{"formula": "InCo2Sb", "sg": "P-6m2", "xc": "r²SCAN", "net magnetic moment [μB per atom]": 0.58}
{"formula": "orthorhombic NiSi", "sg": "#59", "xc": "PET-OMat-S (machine-learned potential)", "volume [Å³ per atom]": 11.6, "observed": "NiSi (Pnma): volume 12.10 Å³/atom (diffraction)"}
{"formula": "LiFe6Ge3Si", "sg": "R3m", "xc": "revTPSS", "remark": "doubtful: it includes the strain energy of another functional's geometry", "formation energy [eV per atom]": -0.25}
{"formula": "monoclinic InLiO", "sg": "#12", "case": "at p = 4 GPa", "xc": "rev-vdW-DF2", "calculated band gap [eV]": 0.00}
{"formula": "tetragonal perovskite SrRuO3", "sg": "#140", "xc": "GGA-PBE", "volume [Å³ per atom]": 12.4, "observed": "SrRuO3 (Pnma): volume 12.08 Å³/atom (diffraction)"}
{"formula": "trigonal Sc2Ge2Te5", "sg": "#164", "case": "+2.4% biaxial strain parallel to (0001), zero out-of-plane strain", "xc": "LDA", "energy relative to the unstrained cell [meV/atom]": 10.17, "mean in-plane stress, positive in tension [GPa]": 2.367}
{"formula": "orthorhombic CoCuC2", "sg": "#38", "xc": "GGA-PBE", "formation energy [eV per atom]": 0.73}
{"formula": "monoclinic HfCo2NiSi4", "sg": "#6", "xc": "PET-OMat-S (machine-learned potential)", "formation energy [eV per atom]": -0.41}
{"formula": "monoclinic NbVO5", "sg": "#8", "case": "+3% biaxial strain parallel to (001), zero out-of-plane strain", "xc": "GGA-PBEsol", "remark": "doubtful", "shortest distance from O to its first shell of neighbours [Å]": 1.595, "longest distance from O to its first shell of neighbours [Å]": 2.135}
{"formula": "cubic TiWCo4", "sg": "#216", "xc": "revTPSS", "net magnetic moment [μB per atom]": 0.32}
{"formula": "Ni3Cd3AlAs", "sg": "Pmm2", "case": "at 2.5 GPa", "xc": "GGA-PBE", "density of states within about 0.2 eV of the Fermi level [states/eV per atom]": 0.394}
{"formula": "rutile VO2", "sg": "#136", "case": "+2.4% biaxial strain parallel to (001), zero out-of-plane strain", "xc": "GGA-PBE", "density of states within about 0.2 eV of the Fermi level [states/eV per atom]": 0.569, "spin polarisation near the Fermi level [%]": 97.26, "largest spin moment on one atom [μB]": 0.855, "energy relative to the unstrained cell [meV/atom]": 16.21, "mean in-plane stress, positive in tension [GPa]": 10.12}
{"formula": "tetragonal Cs2RbI3", "sg": "#139", "case": "-1.5% strain applied along the [001] axis", "xc": "PBE+D3(BJ)", "energy relative to the unstrained cell [meV/atom]": 1.098, "uniaxial stress, positive in tension [GPa]": -0.438}
{"formula": "tetragonal Si2C3", "sg": "#119", "case": "+2.4% strain applied along the [001] axis", "xc": "r²SCAN", "mean electron effective mass [electron masses]": 0.37}
{"formula": "cubic LaAlO3", "xc": "GGA-PBEsol", "volume [Å³ per atom]": 10.8, "observed": "volume 11.08 Å³/atom (diffraction)"}
{"formula": "cubic CoAl2O4", "sg": "#227", "xc": "PBE+U", "volume [Å³ per atom]": 9.8}